compound & symmetry & experimental value & theory & remark & calculated band gap [eV] \\
\hline
CaZnOS & P63mc, #186 & optical gap 4.5 eV (the peak of the host exciton's band, not its onset, at 10 K, by luminescence excitation spectroscopy, on a powder) & HSE06 & - & 4.11 \\
HfTe4 & P21/m, #11 & - & HSE06 & - & 0.61 \\
NaErCl4 & P2/c & - & r2SCAN & 4f levels left out & 5.47 \\
Ti4C3O & R-3m & - & r2SCAN & - & 0.00 \\
BaGe7P12 & R-3, #148 & band gap 1.6 eV (powder, diffuse reflectance) & HSE06 & - & 1.65 \\
AgMgGaSe3 & I-42d, #122 & - & r²SCAN+rVV10 & - & 1.45 \\
ordered Zr3Ge0.0625Si0.9375 & P1, #1 & - & r2SCAN & - & 0.00 \\
Ba24Pt3Ti20SnO72 & P3m1 & - & HSE06 & - & 3.52 \\
Ba8LaZr7O24 & Pm-3m & - & r²SCAN0 & - & 0.00 \\
LiIn7Nb8F48 & R-3, #148 & - & HSE06 & - & 3.74 \\
GaN & - & band gap 3.42 eV (wurtzite, 300 K) & G0W0 with spin-orbit coupling & - & 3.50 \\
α-Dy2S3 & - & band gap 1.77 eV (orthorhombic) & HSE06+D3 & 4f levels left out & 1.15 \\
olivine-type Ca2SiS4 & - & - & DD-RSH-CAM & - & 5.28 \\
Tl2Se3 & C2/c, #15 & - & HSE06 & - & 1.11 \\
Ca3Mg2Au2P4 & P-3m1, #164 & - & HSE06 & - & 0.15 \\
K2Te2O5 & P21/c, #14 & - & r2SCAN & - & 3.85 \\